Computed values

When Sc2Ge [P4/nmm] is calculated with v2-sregTM, the calculated energy gap is 0.00 eV.

When Ba₃Al₂Ge₂ [Immm, #71] is calculated with HSE06, the calculated energy gap is 0.00 eV.

We ran LDA on a (010)-oriented surface of Ti₂VSi₃ [Amm2, #38] (5.6 Å thick) and found that its calculated energy gap is 0.00 eV.

When a (112̄0)-oriented surface of Sc₂Zr₃Zn₂ [R3m, #160] (9.5 Å thick) is calculated with HSE06, the calculated energy gap is 0.00 eV.

When the (010) surface of CsMgTlTe2 [C2/m] (7.0 Å film) is calculated with HSE06, the calculated energy gap is 2.35 eV.

We ran PBEsol+DMFT on Cr2Al3 [P4132] and found that its calculated energy gap is 0.00 eV.

We ran r²SCAN+rVV10 on rock-salt NbC [Fm3̄m, #225] and found that its calculated energy gap is 0.00 eV. Measurements on it find a band gap of 0 eV (NaCl type, a metal, no gap).

We ran HSEsol on Ir₂BiSbSe₂ [P2₁, #4] and found that its calculated energy gap is 1.38 eV.

When MgCu2GeSe4 [I-42m] is calculated with HISS, the calculated energy gap is 1.74 eV.

We ran HSE06 on Au₃Cu₇ [C2/m, #12] and found that its calculated energy gap is 0.00 eV.

When RbAuSeS2 [C2/c] is calculated with sX-LDA, the calculated energy gap is 1.98 eV.

When a (100)-oriented surface of Li₂TlAsS₄ [I4̄2m, #121] (16.5 Å thick) is calculated with PBEsol, the calculated energy gap is 1.30 eV.

We ran HSE06 on MgFe₄Sn₆ [I4̄2m, #121] and found that its calculated energy gap is 0.00 eV.

When a (110)-oriented surface of wolframite-type MgMoO₄ [P2/c, #13] (3.6 Å thick) is calculated with HSE06, the calculated energy gap is 5.27 eV. When MgMoO4 (C2/m) is measured, the optical gap is 4.97 eV (the energy at which the edge's Urbach tails converge, from 100 to 500 K, by optical absorption, on a single crystal).

When TiRuAl2 [F-43m] is calculated with r2SCAN, the calculated energy gap is 0.62 eV.

We ran r2SCAN on LiCaGaN₂ [P2₁/c, #14] and found that its calculated energy gap is 2.80 eV.

When MgIrLiZn [F222, #22] is calculated with PBEsol, the calculated energy gap is 0.00 eV.

When Mg₂C [Fm3̄m, #225] is calculated with DD-PBE0, the calculated energy gap is 1.39 eV.

When SnGeTeS3 [P1] is calculated with HSE06, the calculated energy gap is 2.60 eV.

We ran HSE06 on a (100)-oriented surface of MnNi₅ [Cmmm, #65] (3.5 Å thick) and found that its calculated energy gap is 0.00 eV.

We ran HSE06 on Y₆CSe₃S₂ [C2/m, #12] and found that its calculated energy gap is 0.00 eV.

When a (0001)-oriented surface of MgSnP [R3̄m, #166] (9.1 Å thick) is calculated with r²SCAN+SOC, the calculated energy gap is 0.34 eV.

When the (001) surface of TiPt4 [Imma] (14.0 Å film) is calculated with HSE06, the calculated energy gap is 0.00 eV.

When the (10-10) surface of Sr2Mg6Sn3 [P-62m] (22.4 Å film) is calculated with PBEsol, the calculated energy gap is 0.00 eV.